beta-HfF4: theory against experiment

### Volume
| source | value | notes |
|---|---|---|
| r2SCAN meta-GGA | 12.04 Å³/atom | calculated |
| expt. | 11.89 Å³/atom | diffraction |